Relaxed structures from a DFT study of K on Si's site in Si3N4 (P63/m); K relaxed off the site, like an interstitial beside a vacancy

They can include metastable forms, forms that only their symmetry keeps from distorting, and reference structures, such as a clean host or a free molecule. Many lattices were held, and may come from another functional.

A supercell with the defect (1 K, 48 N and 35 Si atoms, charge -3), relaxed in r2SCAN:
84
Lattice="3.8027 -6.5864 5.8111 -7.6053 0 5.8111 -3.8027 -6.5864 -5.8111" pbc="T T T"
K -3.842 -6.236 -5.104
N -2.814 -8.733 -2.19
N -6.312 -6.432 -2.16
N -2.378 -4.573 -2.198
N -1.166 -11.051 -0.863
Si -6.176 -5.432 -0.754
Si -3.584 -9.273 -0.722
N -5.183 -8.554 -0.737
N -9.011 -6.78 -0.72
N -1.471 -6.777 -0.736
Si -1.596 -5.068 -0.747
N -4.745 -4.48 -0.709
N -1.372 -1.931 -0.715
N -7.582 -8.788 0.706
N -2.83 -8.724 0.719
N 0.009 -8.655 0.741
Si -5.994 -8.099 0.727
Si -1.343 -7.783 0.723
Si -8.929 -7.733 0.732
N -6.195 -6.377 0.729
N -2.387 -4.579 0.729
Si -3.992 -3.947 0.717
N -3.842 -2.225 0.737
Si -2.287 -1.522 0.717
Si -9.125 -4.995 2.143
Si -2.486 -11.989 2.204
Si -5.446 -11.648 2.196
N -3.879 -10.969 2.156
Si -3.588 -9.268 2.166
N -5.184 -8.55 2.183
N -9.006 -6.781 2.182
N -1.479 -6.781 2.183
Si -6.19 -5.439 2.191
Si 1.416 -5.435 2.18
Si -1.582 -5.079 2.179
N -4.777 -4.448 2.175
N 0.008 -4.393 2.181
Si -7.391 -2.658 2.189
Si 0.211 -2.687 2.18
N -1.377 -1.943 2.157
N -1.14 -11.086 2.324
N -7.51 -4.37 2.259
Si -0.225 -10.546 3.551
N -7.617 -8.779 3.617
N -2.798 -8.736 3.618
Si 1.554 -8.123 3.607
Si -1.377 -7.754 3.608
Si -8.989 -7.736 3.641
N -6.18 -6.387 3.641
N 1.287 -6.423 3.598
N -2.432 -4.604 3.628
Si -4.011 -3.914 3.622
N -3.815 -2.208 3.608
Si -2.229 -1.524 3.632
Si -5.18 -1.139 3.643
N -6.229 -11.194 3.656
Si -7.855 -10.514 3.721
N -0.018 -8.813 3.67
Si -6.026 -8.125 3.651
N -6.584 -2.156 3.652
N -3.709 -10.956 5.006
Si 1.315 -5.405 5.044
Si -5.323 -11.577 5.12
Si -3.587 -9.246 5.069
N -5.153 -8.538 5.079
N -1.447 -6.803 5.078
Si -6.205 -5.437 5.098
Si -1.629 -5.08 5.087
N -7.597 -4.393 5.103
N -4.825 -4.381 5.065
N -0.078 -4.383 5.078
Si -7.398 -2.684 5.088
N -5.964 -11.089 6.538
N -2.787 -8.762 6.539
Si -6.069 -8.143 6.54
Si -1.398 -7.74 6.535
N 1.242 -6.397 6.531
N -6.085 -6.347 6.535
N -2.47 -4.648 6.534
Si -4.028 -3.917 6.541
N -6.567 -2.171 6.54
N -5.146 -8.527 8.005
N -1.448 -6.795 7.992
N -4.81 -4.387 7.983

A supercell with the defect (1 K, 120 N and 89 Si atoms, charge -3), relaxed in r2SCAN:
210
Lattice="0 -13.1728 0 -11.408 -6.5864 0 0 0 -14.5277" pbc="T T T"
N -9.764 -17.666 -13.801
N -6.581 -15.363 -13.801
N -11.391 -15.249 -13.801
Si -9.865 -14.742 -13.801
Si -5.203 -14.33 -13.802
N -2.565 -12.978 -13.801
N -9.886 -12.933 -13.801
K -0.041 -12.809 -13.8
N -6.293 -11.244 -13.801
Si -7.842 -10.495 -13.801
N -10.37 -8.76 -13.801
N -7.584 -8.787 -13.801
N -2.829 -8.727 -13.801
Si -5.991 -8.107 -13.801
Si -1.337 -7.796 -13.801
Si -8.931 -7.73 -13.801
N -6.187 -6.382 -13.801
N -2.398 -4.589 -13.801
Si -3.994 -3.94 -13.801
N -3.838 -2.224 -13.802
Si -2.285 -1.512 -13.802
Si -9.131 -18.16 -12.384
Si -10.013 -12.026 -12.361
Si -11.201 -9.272 -12.352
Si -3.58 -9.275 -12.358
N -1.374 -1.933 -12.361
Si -7.388 -15.836 -12.339
N -8.942 -15.111 -12.334
N -5.251 -13.389 -12.344
Si -2.487 -11.984 -12.319
Si -5.443 -11.664 -12.35
N -8.644 -10.953 -12.332
N -3.89 -10.971 -12.344
N -5.185 -8.561 -12.341
N -9.003 -6.78 -12.347
N -1.467 -6.787 -12.337
Si -6.192 -5.437 -12.339
Si -1.589 -5.087 -12.347
N -4.77 -4.457 -12.348
N -7.512 -4.375 -12.261
N 0.001 -4.395 -12.345
N -1.158 -11.059 -12.201
Si -0.237 -10.528 -10.976
N -10.004 -17.768 -10.906
N -6.572 -15.345 -10.877
Si -9.83 -14.709 -10.916
Si -5.18 -14.328 -10.891
N -9.998 -12.965 -10.895
N -2.523 -13.008 -10.863
N -6.262 -11.216 -10.882
Si -7.829 -10.483 -10.887
N -10.399 -8.75 -10.897
N -7.611 -8.772 -10.877
N -0.006 -8.789 -10.862
N -2.809 -8.742 -10.888
Si -6.011 -8.113 -10.895
Si -1.379 -7.756 -10.913
Si -8.991 -7.724 -10.903
N -6.176 -6.391 -10.884
N -2.408 -4.596 -10.886
Si -4.001 -3.928 -10.895
N -3.812 -2.218 -10.9
Si -2.234 -1.515 -10.893
Si -9.205 -18.224 -9.461
Si -2.402 -12.01 -9.459
Si -7.397 -15.846 -9.444
N -8.975 -15.133 -9.441
N -5.224 -13.378 -9.434
Si -10.029 -12.023 -9.45
Si -5.391 -11.652 -9.445
N -11.406 -10.974 -9.435
N -8.636 -10.987 -9.433
N -3.802 -10.975 -9.434
N -0.991 -11.018 -9.42
Si -11.204 -9.257 -9.446
Si -3.59 -9.262 -9.448
N -5.187 -8.572 -9.435
N -9.017 -6.786 -9.44
N -1.41 -6.794 -9.441
Si -6.226 -5.432 -9.443
Si -1.586 -5.075 -9.444
N -7.599 -4.391 -9.417
N -4.812 -4.424 -9.439
N -1.378 -1.967 -9.443
N -10.016 -17.781 -7.985
N -11.405 -15.369 -7.976
N -6.583 -15.352 -7.986
Si -9.816 -14.696 -7.996
Si -5.188 -14.327 -7.991
N -9.999 -12.966 -7.989
N -2.399 -12.962 -7.986
N -6.233 -11.204 -7.988
Si -7.818 -10.498 -7.989
Si -0.203 -10.507 -7.997
N -10.395 -8.755 -7.99
N -7.611 -8.781 -7.983
N -2.789 -8.754 -7.988
Si -6.016 -8.11 -7.99
Si -8.99 -7.734 -7.993
Si -1.376 -7.746 -7.995
N -6.19 -6.385 -7.987
N -2.423 -4.616 -7.988
Si -4.007 -3.913 -7.992
N -3.803 -2.195 -7.99
Si -2.214 -1.505 -7.993
Si -9.19 -18.234 -6.538
Si -7.394 -15.847 -6.538
N -8.974 -15.135 -6.538
N -5.217 -13.378 -6.538
Si -10.028 -12.02 -6.538
Si -2.408 -12.012 -6.538
Si -5.39 -11.651 -6.538
N -8.626 -10.997 -6.538
N -3.8 -10.975 -6.538
N -1.007 -10.998 -6.537
Si -11.203 -9.257 -6.538
Si -3.59 -9.26 -6.538
N -5.181 -8.562 -6.538
N -9.013 -6.79 -6.538
N -1.408 -6.793 -6.538
Si -6.219 -5.433 -6.538
Si -1.59 -5.072 -6.538
N -7.594 -4.392 -6.538
N -4.813 -4.415 -6.538
N 0 -4.388 -6.538
N -1.379 -1.967 -6.538
N -10.016 -17.781 -5.09
N -11.405 -15.369 -5.099
N -6.583 -15.352 -5.089
Si -9.816 -14.696 -5.079
Si -5.188 -14.327 -5.084
N -9.999 -12.966 -5.086
N -2.399 -12.962 -5.09
N -6.233 -11.203 -5.087
Si -7.818 -10.498 -5.086
Si -0.203 -10.507 -5.078
N -10.395 -8.755 -5.086
N -7.611 -8.781 -5.092
N -2.789 -8.754 -5.087
Si -6.016 -8.11 -5.085
Si -8.99 -7.734 -5.082
Si -1.376 -7.746 -5.08
N -6.19 -6.385 -5.088
N -2.423 -4.616 -5.087
Si -4.007 -3.913 -5.083
N -3.803 -2.195 -5.085
Si -2.214 -1.505 -5.083
N -0.991 -11.018 -3.655
N -7.599 -4.391 -3.658
Si -9.205 -18.224 -3.614
Si -7.397 -15.846 -3.631
N -8.975 -15.133 -3.634
N -5.224 -13.378 -3.641
Si -10.029 -12.023 -3.625
Si -2.402 -12.01 -3.616
Si -5.391 -11.652 -3.63
N -11.406 -10.974 -3.641
N -8.636 -10.987 -3.642
N -3.802 -10.975 -3.642
Si -11.204 -9.257 -3.629
Si -3.59 -9.262 -3.627
N -5.187 -8.572 -3.641
N -9.017 -6.786 -3.635
N -1.41 -6.794 -3.634
Si -6.226 -5.432 -3.632
Si -1.586 -5.075 -3.631
N -4.812 -4.424 -3.636
N -1.378 -1.967 -3.633
N -10.004 -17.768 -2.169
N -6.572 -15.345 -2.198
Si -9.83 -14.71 -2.159
Si -5.18 -14.328 -2.185
N -9.998 -12.965 -2.18
N -2.523 -13.008 -2.212
N -6.262 -11.216 -2.193
Si -7.829 -10.483 -2.188
N -10.399 -8.75 -2.178
N -7.611 -8.772 -2.198
N -0.006 -8.789 -2.212
N -2.809 -8.742 -2.187
Si -6.011 -8.113 -2.18
Si -1.379 -7.756 -2.162
Si -8.991 -7.724 -2.172
N -6.176 -6.391 -2.191
N -2.408 -4.596 -2.189
Si -4.001 -3.928 -2.18
N -3.812 -2.218 -2.176
Si -2.234 -1.515 -2.182
Si -0.237 -10.528 -2.099
N -1.158 -11.06 -0.873
Si -2.487 -11.984 -0.756
N -7.512 -4.375 -0.814
Si -9.131 -18.16 -0.691
Si -7.388 -15.836 -0.736
N -8.942 -15.111 -0.741
N -5.251 -13.389 -0.732
Si -10.013 -12.026 -0.715
Si -5.443 -11.664 -0.725
N -8.644 -10.953 -0.743
N -3.889 -10.971 -0.731
Si -11.201 -9.272 -0.723
Si -3.58 -9.275 -0.717
N -5.185 -8.561 -0.734
N -9.003 -6.78 -0.728
N -1.467 -6.787 -0.738
Si -6.192 -5.437 -0.737
Si -1.589 -5.087 -0.728
N -4.77 -4.457 -0.728
N 0.001 -4.394 -0.731
N -1.374 -1.933 -0.714

A supercell with the defect (1 K, 48 N and 35 Si atoms, charge -3), relaxed in HSE06:
84
Lattice="3.7991 -6.5802 5.8041 -7.5982 0 5.8041 -3.7991 -6.5802 -5.8041" pbc="T T T"
K -3.841 -6.22 -5.098
N -2.811 -8.723 -2.186
N -6.309 -6.43 -2.155
N -2.377 -4.568 -2.194
N -1.172 -11.041 -0.867
Si -6.171 -5.429 -0.753
Si -3.577 -9.266 -0.72
N -5.177 -8.548 -0.735
N -9.002 -6.771 -0.719
N -1.469 -6.769 -0.734
Si -1.594 -5.06 -0.744
N -4.74 -4.478 -0.706
N -1.369 -1.93 -0.714
N -7.575 -8.778 0.705
N -2.827 -8.714 0.72
N 0.01 -8.643 0.742
Si -5.988 -8.093 0.727
Si -1.342 -7.773 0.724
Si -8.92 -7.722 0.732
N -6.189 -6.373 0.728
N -2.385 -4.573 0.73
Si -3.99 -3.943 0.718
N -3.837 -2.223 0.737
Si -2.282 -1.523 0.717
Si -9.115 -4.989 2.143
Si -2.488 -11.981 2.204
Si -5.443 -11.636 2.194
N -3.877 -10.959 2.154
Si -3.582 -9.261 2.165
N -5.179 -8.544 2.182
N -8.996 -6.772 2.181
N -1.477 -6.773 2.181
Si -6.185 -5.437 2.189
Si 1.413 -5.43 2.18
Si -1.581 -5.072 2.178
N -4.773 -4.445 2.173
N 0.008 -4.388 2.18
Si -7.382 -2.656 2.187
Si 0.213 -2.684 2.178
N -1.375 -1.943 2.156
N -1.146 -11.078 2.329
N -7.502 -4.366 2.259
Si -0.228 -10.537 3.55
N -7.61 -8.77 3.613
N -2.794 -8.727 3.615
Si -6.02 -8.119 3.648
Si 1.552 -8.119 3.603
Si -8.979 -7.727 3.639
Si -1.374 -7.745 3.604
N -6.175 -6.383 3.638
N 1.283 -6.42 3.594
N -2.432 -4.6 3.625
Si -4.01 -3.91 3.619
N -6.576 -2.153 3.648
N -3.812 -2.207 3.604
Si -2.227 -1.527 3.629
Si -5.173 -1.136 3.639
N -6.226 -11.183 3.652
Si -7.851 -10.503 3.715
N -0.019 -8.806 3.669
N -3.704 -10.946 4.999
Si 1.309 -5.404 5.037
Si -5.317 -11.565 5.113
Si -3.582 -9.237 5.064
N -5.147 -8.531 5.074
N -1.446 -6.795 5.073
Si -6.201 -5.433 5.093
Si -1.63 -5.074 5.082
N -7.589 -4.388 5.099
N -4.823 -4.377 5.059
N -0.08 -4.38 5.073
Si -7.389 -2.681 5.083
N -5.954 -11.079 6.531
N -2.782 -8.753 6.532
Si -6.062 -8.136 6.534
Si -1.394 -7.731 6.528
N 1.239 -6.393 6.524
N -6.079 -6.341 6.528
N -2.471 -4.643 6.526
Si -4.027 -3.911 6.533
N -6.561 -2.165 6.532
N -5.14 -8.519 7.997
N -1.446 -6.787 7.983
N -4.808 -4.382 7.973

A supercell with the defect (1 K, 48 N and 35 Si atoms, charge -3), relaxed in PBEsol:
84
Lattice="3.8129 -6.6042 5.8211 -7.6259 0 5.8211 -3.8129 -6.6042 -5.8211" pbc="T T T"
K -3.856 -6.244 -5.113
N -2.812 -8.751 -2.193
N -6.338 -6.461 -2.164
N -2.39 -4.574 -2.2
N -1.179 -11.076 -0.85
Si -6.2 -5.456 -0.757
Si -3.579 -9.303 -0.722
N -5.188 -8.587 -0.738
N -9.038 -6.783 -0.719
N -1.467 -6.786 -0.734
Si -1.603 -5.07 -0.746
N -4.764 -4.498 -0.712
N -1.365 -1.94 -0.716
N -7.604 -8.81 0.706
N -2.831 -8.739 0.722
N 0.006 -8.703 0.746
Si -6.006 -8.133 0.728
Si -1.338 -7.799 0.726
Si -8.947 -7.74 0.734
N -6.218 -6.405 0.728
N -2.398 -4.58 0.732
Si -4.014 -3.957 0.719
N -3.851 -2.232 0.74
Si -2.285 -1.538 0.719
Si -9.156 -4.995 2.147
Si -2.5 -12.032 2.208
Si -5.468 -11.668 2.201
N -3.89 -10.999 2.158
Si -3.584 -9.297 2.171
N -5.192 -8.583 2.189
N -9.031 -6.785 2.187
N -1.477 -6.791 2.185
Si -6.216 -5.465 2.195
Si 1.412 -5.458 2.187
Si -1.589 -5.082 2.184
N -4.8 -4.465 2.178
N 0.009 -4.404 2.187
Si -7.398 -2.666 2.194
Si 0.225 -2.694 2.184
N -1.372 -1.954 2.162
N -1.149 -11.117 2.317
N -7.532 -4.382 2.266
Si -0.237 -10.575 3.557
N -7.639 -8.803 3.622
N -2.794 -8.757 3.625
Si 1.563 -8.158 3.615
Si -1.37 -7.766 3.614
Si -9.006 -7.746 3.649
N 1.283 -6.451 3.607
N -6.203 -6.416 3.648
N -2.446 -4.608 3.635
Si -4.035 -3.923 3.629
N -3.826 -2.214 3.614
Si -2.231 -1.542 3.638
N -6.255 -11.213 3.664
Si -7.89 -10.539 3.73
N -0.018 -8.84 3.683
Si -6.039 -8.159 3.658
N -6.588 -2.159 3.659
Si -5.185 -1.13 3.651
N -3.72 -10.986 5.013
Si -5.344 -11.594 5.13
Si -3.584 -9.271 5.079
N -5.16 -8.568 5.09
N -1.449 -6.812 5.086
Si -6.232 -5.463 5.109
Si 1.311 -5.43 5.055
Si -1.64 -5.084 5.097
N -7.617 -4.404 5.115
N -4.852 -4.395 5.074
N -0.079 -4.396 5.088
Si -7.404 -2.691 5.098
Si -1.391 -7.75 6.547
N -6.107 -6.378 6.549
N 1.24 -6.425 6.544
N -2.487 -4.653 6.546
N -6 -11.097 6.551
N -2.782 -8.784 6.551
Si -6.085 -8.183 6.554
Si -4.054 -3.924 6.553
N -6.575 -2.169 6.552
N -5.151 -8.555 8.02
N -1.45 -6.802 8.007
N -4.835 -4.399 8.001
